Computed values

1. Mg$_{3}$Cd$_{2}$ZnS$_{6}$ [P3m1]: MACE-MPA-0+D3(BJ) (machine-learned potential) ΔH$_{f}$ -1.11 eV per atom
2. Hg$_{4}$PbSe$_{4}$Te [Imm2]: DFT (LDA) (remark: doubtful: it includes the strain energy of another functional's geometry) ΔH$_{f}$ -0.13 eV per atom
3. pseudobrookite magnesium dititanate: DFT (LDA) (remark: doubtful: it includes the strain energy of another functional's geometry) ΔH$_{f}$ -3.46 eV per atom; vs experiment: formation enthalpy -2509 kJ/mol (298 K, NIST-JANAF thermochemical tables)
4. Ca$_{2}$Au$_{2}$Ga$_{3}$Al [Cm]: optB86b-vdW (remark: doubtful: it includes the strain energy of another functional's geometry) ΔH$_{f}$ -0.62 eV per atom
5. SrSc$_{2}$HfO$_{6}$ [P4/mmm]: MACE-MPA-0 (machine-learned potential) ΔH$_{f}$ -2.99 eV per atom
6. Ta$_{2}$Mo$_{5}$Co [Pmmm]: PET-OMat-S (machine-learned potential) ΔH$_{f}$ -0.05 eV per atom
7. Ag$_{5}$PS$_{4}$Cl$_{2}$ [Amm2]: MACE-MPA-0 (machine-learned potential) ΔH$_{f}$ -0.31 eV per atom
8. RaIrPdSe6 [P-6m2]: DFT-PBEsol ΔH$_{f}$ -0.42 eV per atom
9. ZrPo [P6$_{3}$/mmc]: DFT-PBEsol ΔH$_{f}$ -0.31 eV per atom
10. HfW2Se8 [P-3m1]: HSE06+D3(BJ) (remark: doubtful: it includes the strain energy of another functional's geometry) ΔH$_{f}$ -0.17 eV per atom
11. CrIr2 [Cmcm]: DFT (LDA) (remark: doubtful: it includes the strain energy of another functional's geometry) ΔH$_{f}$ -0.21 eV per atom
12. Ti5Nb [P6/mmm]: MS0 ΔH$_{f}$ 0.06 eV per atom
13. VAg$_{8}$ [I4/mmm]: DFT (r2SCAN) ΔH$_{f}$ 0.12 eV per atom
14. Co$_{2}$NiGa [P4/mmm]: MS-B86bl ΔH$_{f}$ -0.20 eV per atom
15. NaLi2LaP2 [P-3m1]: vdW-DF2 ΔH$_{f}$ -1.05 eV per atom
16. TaRh$_{2}$ [Cmmm]: revTPSS (remark: doubtful: it includes the strain energy of another functional's geometry) ΔH$_{f}$ -0.59 eV per atom